We ran HSE06 hybrid DFT on EuAl2Si2O8 (P-3c1, #165) and found that its calculated band gap is 3.0 eV.

We ran HSE06 hybrid DFT on the barium iridium indium germanide BaIrInGe (P4/nmm, #129) and found that its calculated band gap is 0.0 eV.

When Li2CuSiO4 (I-42m, #121) is calculated with HSE06 hybrid DFT, the calculated band gap is 3.6 eV.

When (C10H10N2)(C4O4) (P-1) is calculated with HSE06 hybrid DFT, the calculated band gap is 3.3 eV.

We ran r²SCAN+U+rVV10 on Tl2FeBr2F2 (C2/m, #12) and found that its calculated band gap is 3.1 eV.

When LiLuP2S6 (C2/c, #15) is calculated with r²SCAN+rVV10, the calculated band gap is 3.1 eV.

When double perovskite Sr2FeSbO6 (P21/c, #14) is calculated with HSE06 hybrid DFT, the calculated band gap is 3.5 eV.

When YAuGe (Imm2) is calculated with HSE06 hybrid DFT, the calculated band gap is 0.0 eV. As measured, YAuGe (P63mc) has a band gap of 0 eV (a metal, no gap).

We ran r2SCAN meta-GGA on Nb2MoCr (Imma) and found that its calculated band gap is 0.0 eV.

We ran r2SCAN meta-GGA on intermetallic CaMg5Sn6 (Immm, #71) and found that its calculated band gap is 0.0 eV.

When the hafnium nickel phosphide HfNiP2 (P4/nmm, #129) is calculated with HSE06 hybrid DFT, the calculated band gap is 0.0 eV.

We ran HSE06 hybrid DFT on the sodium lithium ruthenium oxide Na3LiRu2O6 (C2/m, #12) and found that its calculated band gap is 2.1 eV.